First-principles data

## Zn2GeSiN4 (P21)
HSE06@PBE results
computed electronic band gap: 4.36 eV

## InGaPAs (P3m1), -2% uniaxial strain along [0001]
HSE06@PBE results
computed electronic band gap: 0.87 eV

## HfSi3CGe3 (Pmm2), ε_biax = -3% in the (100) plane, all other strains zero
mBJ results
computed electronic band gap: 0.00 eV

## kieserite-type MgH2SeO5 (C2/c), ε_[010] = -3%, uniaxial
HSE06@PBE results
computed electronic band gap: 5.45 eV

## w-boron monoarsenide
optB88-vdW results
computed electronic band gap: 1.51 eV
measured: BAs (zincblende, F-43m): band gap = 1.82 eV

## HfSnO4 (Cmmm)
HSE06 results
computed electronic band gap: 4.05 eV

## CdSnO3 (cadmium metastannate) (C2/m), under biaxial strain of +2% in the (001) plane
LDA results
computed electronic band gap: 0.41 eV
measured: unstrained CdSnO3 (Pnma): band gap = 3.0 eV (powder)

## Co3Ru (P-6m2)
LDA results
computed electronic band gap: 0.00 eV

## BaNb2Bi2O11 (R-3m)
PBEsol results
computed electronic band gap: 0.71 eV

## FePtPd (P3m1)
PBEsol results
remark: not the ground state
computed electronic band gap: 0.00 eV

## CdI2-type MgBr2 (P-3m1)
PBE+D3 results
computed electronic band gap: 4.31 eV
measured: band gap = 8.2 eV

## WMoS4 (Pm), under biaxial strain of +0.75% in the (001) plane
LDA results
computed electronic band gap: 0.73 eV
measured: unstrained WMoS4 (alloy, P63/mmc): band gap = 1.4 eV (photoluminescence at ambient conditions)

## Fe2CoPt5Ni2 (P4mm), under biaxial strain of -1% in the (100) plane
PBE results
computed electronic band gap: 0.00 eV

## SiGe (P-6m2)
HSEsol results
computed electronic band gap: 0.66 eV
measured: Si0.5Ge0.5 (alloy, amorphous): optical gap = 1.43 eV (film, hydrogenated a-Si,Ge:H, about 50 at.% Ge, magnetron sputtered, Tauc plot)

## CaF2 (calcium difluoride) (P42/mnm)
PW91 results
computed electronic band gap: 6.80 eV
measured: CaF2 (Fm-3m): optical gap = 11.11 eV (single crystal, synchrotron normal-incidence reflectance)

## GaAlNAs (P-6m2), at the lattice parameters of GaAlNP
RPBE results
computed electronic band gap: 0.00 eV

## Ta5NbN3 (Cm), +1% biaxial strain in the (001) plane
r2SCAN results
computed electronic band gap: 0.00 eV

## ZrSi2O6 (C222), at the lattice parameters of GeSi2O6
PBE results
computed electronic band gap: 4.48 eV

## Li2SrNb2O7 (I4/mmm), +1.5% axial strain along [001] at fixed cross-section
LDA results
computed electronic band gap: 1.41 eV

## SrCaMg4Sb4 (P2/m)
r2SCAN+rVV10 results
computed electronic band gap: 1.09 eV

## TaSn3Se8, 2D sheet, biaxial in-plane strain ε = +2%
r2SCAN results
computed electronic band gap: 0.00 eV

## K2NiF4-type Ba2ZrS4, under biaxial strain of -0.5% in the (001) plane
PBEsol results
computed electronic band gap: 0.49 eV

## CdMnTe2 (Cm)
r2SCAN0 results
computed electronic band gap: 3.24 eV
measured: CdMnTe2 (alloy, F-43m): band gap = 2.2 eV (293 K, optical absorption edge)

## KBr (potassium bromide) (Fm-3m), at the lattice parameters of KI
B3PW91 results
computed electronic band gap: 5.47 eV
measured: unstrained KBr (phase not stated): band gap = 7.4 eV (single crystal, direct)

## ZrI4 (zirconium(IV) iodide) (C2/c)
r2SCAN+rVV10 results
computed electronic band gap: 1.88 eV

## BaPbTi2O6 (P4mm)
r2SCAN results
computed electronic band gap: 2.08 eV

## InN (indium mononitride), under biaxial strain of +1.5% in the (0001) plane
HSE06 results
computed electronic band gap: 0.62 eV
measured: unstrained InN (wurtzite, P63mc): band gap = 0.7 eV (298 K, approximate)

## Sn2GeSiO8 (P-4m2)
revPBE+D3(BJ) results
computed electronic band gap: 2.57 eV

## Au2Br3 (R-3c)
HSEsol results
computed electronic band gap: 0.00 eV

## Ge3Hf3N8 (P-6)
GLLB-SC results
computed electronic band gap: 2.96 eV

## W2Mo2S7Se (Pm)
PBE+D3(BJ) results
computed electronic band gap: 0.77 eV

## AsI3 (arsenous iodide), 2D sheet
HSE06 results
computed electronic band gap: 2.92 eV